| compound | space group | case | method | remark | calculated bandgap energy [eV] | observed |
|---|---|---|---|---|---|---|
| trigonal AuInSe₂ | #156 | lattice parameters set to AuInS₂ values | GGA-PBEsol | - | 0.00 | - |
| molybdenum diselenide | - | freestanding sheet | GGA-PBE | - | 1.59 | - |
| epsilon-Ag₃Sn | #59 | +0.75% (001) biaxial strain | GGA-PBE | - | 0.00 | unstrained Ag3Sn (Pmmn): band gap 0 eV (a metal, no gap) |
| rhombohedral KLiTaNbO₆ | #146 | - | HSEsol | - | 4.15 | - |
| hexagonal ordered Na₀.₅Li₀.₅Se | #187 | - | r²SCAN | - | 0.70 | - |
| monoclinic ordered W₀.₅Mo₁.₅N | #8 | under biaxial strain of -4.5% in the (001) plane, other dimensions fixed | r²SCAN | - | 0.00 | - |
| orthorhombic In₃GaP₃As | #38 | - | GGA-PBE | - | 0.19 | - |
| rhombohedral aluminum carbide | #166 | +1.5% (112̄0) biaxial strain | mBJ | - | 1.87 | unstrained Al4C3 (R-3m): band gap 2.3 eV (single crystal, optical absorption) |
| hexagonal gallium nitride | #194 | - | HSE06@PBE | - | 2.44 | GaN (wurtzite, P63mc): band gap 3.51 eV (2 K) |
| trigonal ordered CdSe₀.₇₅Te₀.₂₅ | #156 | - | GGA-PBE | doubtful: the gap is so narrow that the bands may be crossed or inverted | 0.10 | - |
| InGaAlP3 | Imm2 | - | HSE06@PBE | - | 2.22 | - |
| cubic KNaZn₂F₆ | #225 | +3% uniaxial deformation along [001] | GGA-PBE | - | 3.31 | - |
| trigonal CsAu₃AsCl | #156 | - | GW (G0W0 from PBE) | - | 1.00 | - |
| Co2GaAl | P4/mmm | - | DFT-LDA | - | 0.00 | - |
| monoclinic InGa₂N₃ | #8 | +1% (100) biaxial strain | PBE0@PBE | - | 2.06 | - |
| trigonal Ga₄TeSeS₂ | #156 | -1% uniaxial deformation along [11̄00] | DFT-LDA | - | 0.00 | - |
| rhombohedral W₃Nb₄ | #166 | lattice parameters set to W₃Mo₄ values | GGA-PBEsol | - | 0.00 | - |
| tetragonal HfZrSi₂O₈ | #119 | - | DFT-LDA | - | 4.73 | - |
| InGaN2 | Cm | - | GGA-PBE | - | 0.50 | In0.5Ga0.5N (alloy, wurtzite, P63mc): band gap 1.75 eV (film, 295 K, optical absorption) |
| LaScAl2O6 | P4/mmm | at 10 GPa | GGA-PBE | - | 2.02 | - |
| B1 lanthanum monotelluride | - | - | MS2 | - | 0.00 | band gap 0 eV (NaCl type, a metal, no gap) |
| tetragonal lead metastannate | #99 | - | DFT-LDA | - | 1.45 | PbSnO3 (Fd-3m): band gap 2.8 eV (powder, UV-vis diffuse reflectance) |
| HfZrMo4N6 | C2/m | on the lattice of HfZrTi4N6 | DFT-LDA | - | 0.00 | - |
| cubic hafnium(IV) nitride | #220 | - | PW91 | - | 1.84 | Hf3N4 (cubic Th3P4 type, I-43d): band gap 1.8 eV (nearly direct; spectroscopy combined with theory, soft X-ray spectroscopy) |